Calculated properties

ordered Sc$_{0.5}$In$_{0.5}$N (space group R-3m), (0001) in-plane biaxial strain of +0.75%
functional: AM05
volume: 12.1 Å³ per atom

rock-salt YSb
functional: PET-OMat-S (machine-learned potential)
volume: 29.9 Å³ per atom
experimental value: volume = 29.28 Å³/atom (diffraction)

LiHgP (space group F-43m), +3% biaxial (111) strain at constant perpendicular cell length
functional: r2SCAN+D3(BJ)
energy relative to the unstrained cell: 14.44 meV/atom
mean in-plane stress, positive in tension: 3.879 GPa

Zr3CN2 (space group Immm)
functional: r2SCAN
volume: 12.4 Å³ per atom

ordered ZnSn$_{0.5}$Si$_{0.25}$Ge$_{0.25}$N$_2$ (space group P1), -3% biaxial (001) strain at constant perpendicular cell length
functional: SevenNet-0 (machine-learned potential)
energy relative to the unstrained cell: 26.96 meV/atom
mean in-plane stress, positive in tension: -12.24 GPa

CrSBr (space group Pmmn), +0.8% uniaxial strain along [001]
functional: LDA
volume: 21.0 Å³ per atom

Ta$_2$W$_3$C$_2$N$_3$ (space group P3m1)
functional: PBE
density of states within about 0.2 eV of the Fermi level: 0.177 states/eV per atom

HfSeTe (space group P3m1)
functional: PET-OMat-S (machine-learned potential)
remark: doubtful: it includes the strain energy of another functional's geometry
energy of formation: -1.06 eV per atom